Simulation summary

ordered Ge0.5Sn0.5O2 (F-43m) was studied in revPBE, where its E_form equals -1.00 eV per atom.
W3MoRu2 (Amm2) was studied in GGA-PBEsol, where its lattice parameter a equals 3.868 Å, its b-axis length equals 3.871 Å, its cell parameter along the c axis equals 12.01 Å, its density equals 15.69 g/cm3, its average nearest-neighbor distance equals 2.691 Å and its distance from ruthenium to the closest atom in its first coordination shell equals 2.691 Å.
ordered Mg0.5Zn0.5O (R-3m) (uniaxially strained by -0.5% along [11-20]) was studied in MACE-MPA-0 (machine-learned potential), where its energy difference ΔE with respect to the unstrained lattice equals 0.176 meV/atom and its stress along the uniaxial loading direction (positive for tension) equals -1.145 GPa.
CuFe5Pt2 (Cmmm) was studied in GGA-PBEsol, where its theoretical E_gap equals 0.00 eV.
Within rSCAN, a sheet of WSTe (remark: doubtful) is found to have an IP of 5.45 eV.
Zr2CN (P4/mmm) (in the unit cell of Nb2CN) was studied in revPBE (remark: doubtful), where its average band velocity magnitude at EF equals 8.447 10⁵ m/s.
Mo2CrAs (I222) was studied in GGA-PBE, where its maximum local spin moment equals 1.480 μ_B.
wurtzite BAs (P63mc) was studied in HSE06@PBE, where its theoretical E_gap equals 1.81 eV. Measurements on BAs (cubic (zinc blende), F-43m) find a band gap of 1.82 eV (single crystal, 300 K, UV-visible absorption).